Ta₃Si in I4/mmm by DFT-PBEsol => volume per atom 16.6 Å^3/atom
Al2PAs in P3m1, at 2 GPa by GFN1-xTB (tight binding) => volume per atom 20.9 Å^3/atom
SrInGaSe4 in I222 by r2SCAN+D4 (remark: doubtful) => electron effective mass m* 0.37 m₀
SrSnF₆ in R3̄m by SevenNet-0 (machine-learned potential) (remark: without LO-TO splitting) => highest Γ-point phonon frequency 562 cm⁻¹
MgZn5S4Se2 in P3m1 by DFT-PBEsol => calculated Eg (direct) 1.569 eV
MgYAu₂Zn₂ in P3̄m1 by PET-OMat-S (machine-learned potential) => lowest zone-center optical phonon frequency (negative if imaginary) 58.81 cm⁻¹
BaCa₂Mg in Fm3̄m by AM05+SOC => density of electronic states g(E) within roughly 0.2 eV on either side of the Fermi level 0.794 states/eV per atom
HgMn₃STe₃ in Amm2, in the HgZn₃STe₃ lattice by DFT (r2SCAN) => density of electronic states g(E) within roughly 0.2 eV on either side of the Fermi level 0.076 states/eV per atom, spin polarization near the Fermi level 34.53 %, maximum site-projected spin moment 4.498 μ_B
Sr₃PbO₄ in Amm2 by r2SCAN+rVV10 (remark: doubtful: the cell and its end members may not have kept one structure) => formation energy referenced to the Pbcm phases of PbO and SrO 8.830 meV/atom
K₄AuCl₃ in Pm3̄m by PET-MAD-S 1.6 (machine-learned potential) => lowest zone-center optical phonon frequency (negative if imaginary) 40.37 cm⁻¹
KBa₂TaO₅ in Immm by DFT-PBEsol (remark: doubtful) => electron effective mass m* 0.65 m₀
Sn2SiN4 in P21/m by DFT (r2SCAN) => average distance from Si to its 4 nearest neighbors 1.775 Å, average distance from Sn to its 4 nearest neighbors 2.020 Å
zinc-blende mercury sulfide, -1% strain applied along the [001] axis by Stillinger-Weber (force field) (remark: without LO-TO splitting) => highest Γ-point phonon frequency 350 cm⁻¹ [measured: HgS (F-43m): highest zone-centre phonon = 177 cm⁻¹ (film, optical spectra)]
BaSbAsBi in Cm by PET-OMat-S (machine-learned potential) => volume per atom 35.3 Å^3/atom
CsBrF₂ in R3̄m, +1.5% biaxial strain in (0001), no Poisson relaxation by DFT (r2SCAN) => strain energy Es 1.184 meV/atom, average in-plane normal stress (+ tensile, − compressive) 0.510 GPa
perovskite YGaO₃ in Pnma by DFT-PBEsol => volume per atom 10.9 Å^3/atom
Na₂LiLu₃S₆ in C2/m by DFT-PBEsol => E_f -1.86 eV atom⁻¹
Li₂TlPO₄ in I4̄2m, -0.5% strain applied along the [100] axis by DFT-PBEsol => strain energy Es 0.072 meV/atom, stress along the uniaxial loading direction (positive for tension) -0.249 GPa
YScV₂O₈ in I4̄, biaxially strained by +0.75% in the (001) plane by DFT-PBEsol => lowest zone-center optical phonon frequency (negative if imaginary) 158.1 cm⁻¹, mean clamped-ion dielectric constant 5.601, long-wavelength index of refraction (isotropic average) 2.367, ne − no -0.135
wurtzite silicon carbide, -4.5% strain applied along the [0001] axis by Vashishta (force field) => volume per atom 10.0 Å^3/atom [measured: unstrained SiC (P63mc): volume = 10.34 Å³/atom (diffraction)]
CaYB₄ in P6/mmm by DFT (r2SCAN) => c-axis resistivity–mean free path product 112.7 10⁻¹⁶ Ω m²
CdInAsS in R3m, +1.5% uniaxial strain along [0001] by DFT-PBEsol => calculated band gap Eg 0.00 eV
Cd₂MnSe₃ in P6₃mc, in the Cd₂MnS₃ lattice by DFT-PBEsol => density of electronic states g(E) within roughly 0.4 eV on either side of the Fermi level 0.187 states/eV per atom, spin polarization near the Fermi level -54.38 %, maximum site-projected spin moment 4.090 μ_B
RuPd in R-3m by DFT (r2SCAN) => density of electronic states g(E) within roughly 0.2 eV on either side of the Fermi level 1.337 states/eV per atom, avg. Fermi velocity vF 4.079 10⁵ m/s, orientationally averaged unscreened plasma frequency 7.629 eV, intraband plasma frequency ωp (E ∥ ab) 7.607 eV, Drude ħω_p (c-axis component) 7.673 eV, orientation-averaged ρλ product 4.719 10⁻¹⁶ Ω m²
AgRh₂Si in P4/mmm by LDA+SOC => density of electronic states g(E) within roughly 0.2 eV on either side of the Fermi level 0.474 states/eV per atom, avg. Fermi velocity vF 5.073 10⁵ m/s
W₃Mo₆Mn₂Cr in Imm2 by DFT-PBEsol => volume per atom 14.3 Å^3/atom
Mg₄ZnS₂Se₃ in Imm2, +1.5% biaxial strain in (001), no Poisson relaxation by DFT-PBEsol (remark: without LO-TO splitting) => highest Γ-point phonon frequency 350 cm⁻¹
TaCu3 in Pm-3m by rVV10 (remark: without LO-TO splitting) => highest Γ-point phonon frequency 172 cm⁻¹
BaHfV2O8 in P-3m1 by BEEF-vdW => electron effective mass m* 1.29 m₀
CrPt₄ in I4/m by DFT-PBEsol (remark: not the ground state) => lowest zone-center optical phonon frequency (negative if imaginary) 106.7 cm⁻¹
HfNb₂Ru₃ in P4/mmm by PET-OMat-S (machine-learned potential) (remark: doubtful: the cell is unstable against strain in DFT) => K0 214 GPa
Nb2TaMo4 in R3m by DFT-PBEsol => electrical resistivity at 300 K 5.8 micro-ohm cm